First-principles data

We ran GLLB-SC on ZrSn$_{3}$S$_{8}$ (R-3m) (uniaxially strained by -3% along [0001]) and found that its m$_{h}$* (harmonic average over directions) is 0.606 m_0.
When Ag3ScF2Cl4 (I4/mmm) is calculated with DFT-r2SCAN, the m$_{h}$* (harmonic average over directions) is 2.149 m_0.
When titanium orthosilicate (P2) is calculated with DFT-PBEsol (remark: doubtful), the m$_{h}$* (harmonic average over directions) is 2.180 m_0.
When Rb2CsScF6 (I4/m, #87) (+2.4% biaxial strain in the (110) plane) is calculated with DFT-r2SCAN (remark: doubtful), the m$_{h}$* (harmonic average over directions) is 3.501 m_0.
When TaSbO5 (I4mm) is calculated with LDA+U (remark: doubtful), the m$_{h}$* (harmonic average over directions) is 1.465 m_0.
When Al4AsSb3 (R3m) (+2% biaxial strain in the (0001) plane) is calculated with DFT-PBE (remark: doubtful: the gap is so narrow that the bands may be inverted), the m$_{h}$* (harmonic average over directions) is 0.502 m_0.
When InGaSe$_{2}$ (P6$_{3}$mc) is calculated with vdW-DF-cx, the m$_{h}$* (harmonic average over directions) is 0.143 m_0.
When InAl$_{4}$P$_{2}$As$_{3}$ (R3m) (uniaxially strained by -1% along [0001]) is calculated with PBE+D3(BJ), the m$_{h}$* (harmonic average over directions) is 0.285 m_0.
When KYInTaO6 (P4mm) (on the lattice of KYBiTaO6) is calculated with DFT (LDA), the m$_{h}$* (harmonic average over directions) is 1.701 m_0.
We ran DFT-PBEsol on Li$_{7}$TaO$_{6}$ (R3) (uniaxially strained by +0.75% along [1-100]) and found that its m$_{h}$* (harmonic average over directions) is 1.143 m_0, its strain-induced change in total energy is 0.146 meV atom⁻¹ and its axial stress under uniaxial loading (tensile positive) is 0.932 GPa.
We ran rev-vdW-DF2 on SnGeBi$_{4}$Se$_{8}$ (C2/m) (remark: doubtful: the gap is so narrow that the bands may be inverted) and found that its m$_{h}$* (harmonic average over directions) is 0.157 m_0.
We ran DFT (LDA) on GaScAl2O6 (Pmma) (Pmma order with 67% unlike pairs) and found that its m$_{h}$* (harmonic average over directions) is 1.349 m_0.
When Ga$_{3}$AlO$_{6}$ (R3) (+1.6% biaxial strain parallel to (0001)) is calculated with DFT-r2SCAN, the m$_{h}$* (harmonic average over directions) is 1.708 m_0 and the mean biaxial stress (tension positive) is 8.201 GPa.
We ran rev-vdW-DF2 on Ge4SSe2Te (Pm) (+4.5% uniaxial strain along [010]) and found that its m$_{h}$* (harmonic average over directions) is 0.325 m_0, its strain-induced change in total energy is 6.995 meV atom⁻¹ and its axial stress under uniaxial loading (tensile positive) is 2.054 GPa.
We ran DFT (LDA) on 2H-WSe2 (P63/mmc) (-3% biaxial strain in the (0001) plane, other dimensions held) (remark: doubtful) and found that its m$_{h}$* (harmonic average over directions) is 0.467 m_0. Experimentally, WSe2 (1H monolayer, P63/mmc) has a hole mass of 0.4 m_e (monolayer, doped, scanning SET compressibility).
We ran DFT-PBEsol on Cs2Tl2I3Cl3 (R3m) (-1% biaxial strain in the (0001) plane) and found that its m$_{h}$* (harmonic average over directions) is 0.648 m_0, its strain-induced change in total energy is 0.666 meV atom⁻¹ and its mean biaxial stress (tension positive) is -0.226 GPa.
We ran DFT (LDA) on Bi$_{6}$Se$_{2}$Te$_{7}$ (C2/m) and found that its m$_{h}$* (harmonic average over directions) is 0.173 m_0.
When BaCaTi$_{2}$O$_{6}$ (P4/mmm) (uniaxially strained by -0.5% along [110]) is calculated with DFT-r2SCAN (remark: doubtful), the m$_{h}$* (harmonic average over directions) is 1.224 m_0.
When Sc$_{3}$LaO$_{6}$ (R3) is calculated with RPBE (remark: doubtful), the m$_{h}$* (harmonic average over directions) is 2.362 m_0.
When Mg$_{2}$SSe (Cm) is calculated with DFT-PBEsol, the m$_{h}$* (harmonic average over directions) is 0.675 m_0.
When CdZn$_{3}$S$_{4}$ (P3m1) (uniaxially strained by -2.4% along [1-100]) is calculated with DFT-PBEsol, the m$_{h}$* (harmonic average over directions) is 0.475 m_0, the strain-induced change in total energy is 2.885 meV atom⁻¹ and the axial stress under uniaxial loading (tensile positive) is -1.850 GPa.
When Sc$_{2}$PbSnO$_{6}$ (R3) (+6.75% shear deformation between [1-100] and [11-20]) is calculated with DFT-r2SCAN (remark: doubtful), the m$_{h}$* (harmonic average over directions) is 2.235 m_0.
We ran SCAN on PbGeSeTe (R3m) (remark: doubtful) and found that its m$_{h}$* (harmonic average over directions) is 0.101 m_0.
When GeSn$_{3}$S$_{5}$Se$_{3}$ (Pm) is calculated with optB88-vdW, the m$_{h}$* (harmonic average over directions) is 0.667 m_0.